[DFT-PBEsol] Sc6AlGaN8 in No. 5: theoretical minimum direct energy gap = 0.452 eV
[HSE06+D3(BJ)] C4H6N4O4 in R-3, at 4 GPa: theoretical minimum direct energy gap = 4.220 eV
[DFT-HSE06] InAlO3 in No. 161, (10-10)-plane biaxial strain: -2%: theoretical minimum direct energy gap = 4.167 eV
[r²SCAN+rVV10] Ge2H12B2N2 in No. 14: theoretical minimum direct energy gap = 4.279 eV
[rSCAN] YMoN3 in No. 40: theoretical minimum direct energy gap = 1.600 eV
[DFT-r2SCAN] RbGeCl3 in No. 63: theoretical minimum direct energy gap = 2.853 eV [experimental value: RbGeCl3 (P21/m): optical gap 3.9 eV (powder, UV-visible absorption edge)]
[DFT-PBEsol] wurtzite-stannite Cu2HgGeS4 in No. 31, external pressure of 8 GPa: theoretical minimum direct energy gap = 0.388 eV [experimental value: Cu2HgGeS4 (high-temperature orthorhombic, Pmn21) at ambient pressure: band gap 1.6 eV]
[DFT-r2SCAN] BaLuTe2Cl in No. 123: theoretical minimum direct energy gap = 1.705 eV
[DFT-PBEsol] Mg2InSbO6 in No. 146: theoretical minimum direct energy gap = 2.409 eV
[vdW-DF2] PbSn2S3 in P-3m1: theoretical minimum direct energy gap = 0.456 eV
[r²SCAN50] CrF6 in No. 148, external pressure of 2 GPa: theoretical minimum direct energy gap = 6.080 eV
[M11-L] ordered Ir2Te1.25S1.75 in No. 1, (001)-plane biaxial strain: +2.4%: theoretical minimum direct energy gap = 0.781 eV
[DFT-PBEsol] Cs2KAg3O6 in C2/m: theoretical minimum direct energy gap = 0.853 eV
[DFT-PBEsol] HfO2 in No. 31: theoretical minimum direct energy gap = 4.013 eV [experimental value: HfO2 (phase not stated): smallest direct gap 5.9 eV]
[DFT-HSE06] MgCdZn2S4 in No. 121, (001)-plane biaxial strain: +2.25%: theoretical minimum direct energy gap = 3.060 eV, hole effective mass (harmonic mean over directions) = 0.570 m₀, E_strain = 4.488 meV/atom, half-trace of the in-plane stress tensor (compression negative) = 1.496 GPa
[DFT-r2SCAN] Pb2Sn6Se7S in No. 8: theoretical minimum direct energy gap = 0.915 eV
[GW (G₀W₀@HSE06)] bcc SF6 in Im-3m, at 4 GPa: theoretical minimum direct energy gap = 13.36 eV
[DFT-PBEsol] SiGe3N4O2 in No. 1: theoretical minimum direct energy gap = 3.314 eV
[r²SCANh] In2Te3 in No. 109: theoretical minimum direct energy gap = 2.179 eV [experimental value: In2Te3 (F-43m): smallest direct gap 1.14 eV (298 K)]
[DFT-r2SCAN] Y3AsO6 in No. 148: theoretical minimum direct energy gap = 3.134 eV
[DFT-HSE06] Ba2SiS4 in Ama2: theoretical minimum direct energy gap = 4.359 eV
[DFT-HSE06] Sc2Zn2O5 in No. 164: theoretical minimum direct energy gap = 4.181 eV
[DFT-HSE06] Li2SiSe3 in No. 9: theoretical minimum direct energy gap = 3.617 eV
[HLE17] CSe2 in Pnma, at 2 GPa: theoretical minimum direct energy gap = 2.348 eV
[N12-SX] CuHg2GaS4 in I-42m: theoretical minimum direct energy gap = 1.068 eV
[mTASK] S in No. 154, under uniaxial strain of +0.5% in the [0001] direction: theoretical minimum direct energy gap = 3.512 eV
[DFT-HSE06] ordered GaAs0.4Sb0.6 in No. 119, under uniaxial strain of +2.4% in the [110] direction: theoretical minimum direct energy gap = 0.635 eV, E_strain = 3.307 meV/atom, uniaxial tensile stress (negative in compression) = 1.827 GPa
[HSE06@PBE] GaAl5P6 in P31m, +1% uniaxial strain along [11-20]: theoretical minimum direct energy gap = 2.913 eV
[DFT-PBEsol] Pb2O3 in No. 14: theoretical minimum direct energy gap = 1.167 eV
[DFT-HSE06] AgI3 in No. 166, external pressure of 4.5 GPa: theoretical minimum direct energy gap = 0.546 eV
[HSE06@PBE] cubic LaAlO3, (001)-plane biaxial strain: -2%: theoretical minimum direct energy gap = 5.053 eV [experimental value: unstrained LaAlO3 (R-3c): band gap 5.6 eV (single crystal, optical measurement)]
[DFT-HSE06] Cs2KSnOF5 in No. 107, under uniaxial strain of -2.4% in the [110] direction: theoretical minimum direct energy gap = 4.748 eV, E_strain = 2.424 meV/atom, uniaxial tensile stress (negative in compression) = -1.552 GPa